monoclinic CsSn₃Br₇ (C2/m, No. 12) by r²SCAN+rVV10 -> calculated direct gap Eg,dir with spin-orbit coupling included 2.15 eV
trigonal RbTlSnCl₆ (P3̄1c, No. 163) by r²SCAN+rVV10 -> calculated direct gap Eg,dir with spin-orbit coupling included 3.04 eV
monoclinic Cs₃LaAc₂Te₆ (C2/m, No. 12) by r²SCAN+rVV10 -> calculated direct gap Eg,dir with spin-orbit coupling included 2.13 eV
triclinic C₄H₁₀I₃NZr (P1̄, No. 2) by r²SCAN+rVV10 -> calculated direct gap Eg,dir with spin-orbit coupling included 2.15 eV
orthorhombic TlCaCl₃ (Cmcm, No. 63) by r²SCAN+rVV10 -> calculated direct gap Eg,dir with spin-orbit coupling included 4.41 eV
tetragonal RbPaSeS₂ (P4/mmm, No. 123) by r²SCAN+rVV10 -> calculated direct gap Eg,dir with spin-orbit coupling included 0.97 eV
monoclinic Rb₃La₂ScTe₆ (C2/m, No. 12) by r²SCAN+rVV10 -> calculated direct gap Eg,dir with spin-orbit coupling included 1.87 eV
6H-CdI₂ (P3̄m1, No. 164) by r²SCAN+rVV10 -> calculated direct gap Eg,dir with spin-orbit coupling included 2.50 eV [measured: CdI2 (P63mc): smallest direct gap = 3.8 eV (at an unstated temperature, by optical reflectivity, on a single crystal)]
monoclinic Sr₄AsI₅ (C2/m, No. 12) by r²SCAN+rVV10 -> calculated direct gap Eg,dir with spin-orbit coupling included 2.18 eV
monoclinic RbHgI₃·H₂O (Cc, No. 9) by r²SCAN+rVV10 -> calculated direct gap Eg,dir with spin-orbit coupling included 1.73 eV
triclinic TiSe₂I₂ (P1̄, No. 2) by r²SCAN+rVV10 -> calculated direct gap Eg,dir with spin-orbit coupling included 0.75 eV
orthorhombic SnAs₂ (Pbam, No. 55) by r²SCAN+rVV10 -> calculated direct gap Eg,dir with spin-orbit coupling included 0.60 eV